Simulation summary

tetragonal Al₄CuRu₃ (P4/mmm, No. 123), neutral O interstitial, 32 atoms per supercell by r²SCAN+D3(BJ)-ATM → density of states N(E) averaged over approximately E_F ± 0.4 eV 0.385 states/eV per atom
InNiO3 (R3c) by HISS → largest on-site spin moment 1.286 μB
tetragonal Hf₃N₇Ti₄ (I4mm, No. 107) by PET-OMat-S (machine-learned potential) → bulk elastic modulus 255 GPa
Cs2AuSb (Cmcm) by HSE → theoretical largest gap near E_F 1.786 eV, theoretical energy separation between the highest filled and lowest empty states 1.786 eV
KScTi2O6 (C2/c), (001) surface, 5.9 Å film by HSE → VBM depth below vacuum 6.74 eV
monoclinic Br₂S₂Zr (C2/m, No. 12) by r²SCAN+D3(BJ)-ATM (remark: doubtful: it includes the strain energy of another functional's geometry) → ΔH_f -1.53 eV/atom
tetragonal S₅Sn₄ (I4/m, No. 87), neutral Sn vacancy, 36-atom supercell, S-rich conditions by HSE (remark: doubtful: it includes the strain energy of another functional's geometry) → formation energy -0.30 eV
cubic Cu₅O₈Zn (F4̄3m, No. 216), neutral Cu vacancy (4-fold site), 28 atoms per supercell by PBEsol+DMFT → highest long-lived on-site d-electron moment in the paramagnetic (PM) phase 0.521 μB, instantaneous d-shell moment (maximum over sites) 1.069 μB
tetragonal Co₃Ti (I4/mmm, No. 139) by MEAM (force field) → atomic volume 11.6 Å³ per atom [measured: Co3Ti (Pm-3m): volume 11.80 Å³/atom (diffraction)]
monoclinic In₂Te (C2/m, No. 12), (110) surface, film 8.2 angstroms in thickness by mBEEF → VBM depth below vacuum 4.67 eV
cubic AgGaSc₂ (Fm3̄m, No. 225), neutral Sc on the Ga site, 32-atom supercell, referenced to the pure elements by GGA-PBEsol → formation energy 2.76 eV
BaMg11Zn (C2/m) by MS-B86bl → density of states N(E) averaged over approximately E_F ± 0.4 eV 0.446 states/eV per atom
trigonal CrCs₂I₆Li (P3̄m1, No. 164), Se-for-I substitution, 1 in every 18 substituted by r²SCAN+rVV10 (remark: doubtful) → theoretical largest gap near E_F 0.718 eV, theoretical energy separation between the highest filled and lowest empty states 0.689 eV
Pt3AuPd2Cu6 (I4mm) by EAM (force field) (remark: doubtful: it relaxed to a cell whose proportions differ from the given one's by over 8%) → bulk elastic modulus 161 GPa
orthorhombic CoFe₂Sn₃ (Cmmm, No. 65) by HSE → theoretical energy gap 0.00 eV
pyrite-type PbO2 (Pa-3), Se substituting for O, 1 in 16 by r²SCAN → lattice constant a 5.462 angstrom, doped-site bond distance d_avg, averaged over the 3 nearest neighbours 2.609 angstrom, volume change per atom 5.375 %